Compound, Symmetry, Functional, V/N [A^3/atom], lab value
Cu2MnIn, Fm-3m, MS2, 14.4, volume = 14.80 Å³/atom (diffraction)
Ba4B11O20F, Cmc21, DFT-PBEsol, 12.1, "volume = 12.04 Å³/atom (296 K, diffraction)"
NaV2O4, "C2/c, no. 15", revPBE, 12.3, "volume = 11.58 Å³/atom (293 K, diffraction)"
L21 Ni2VSn, -, revPBE+D3, 13.2, volume = 13.74 Å³/atom (diffraction)
Ba3Gd2P4S16, "Pbcn, no. 60", revPBE, 27.6, "volume = 24.87 Å³/atom (293 K, diffraction)"
KV2O4(IO3)3, "Ima2, no. 46", BEEF-vdW, 16.5, "volume = 15.30 Å³/atom (293 K, diffraction)"
epsilon-tellurium tetraiodide, -, HSE06+D3, 39.7, -
MgAgAs-type hafnium nickel tin, -, optB86b-vdW, 18.6, volume = 18.76 Å³/atom (diffraction)